According to PBEsol, KTaF6 (R-3m) (remark: doubtful) has a conduction-band effective mass of 5.97 mₑ.
According to PET-MAD-S 1.6 (machine-learned potential), PbGe4O9 (C2) has a V/N of 12.8 Å³/atom. In experiments on it, the volume is 12.59 Å³/atom (diffraction).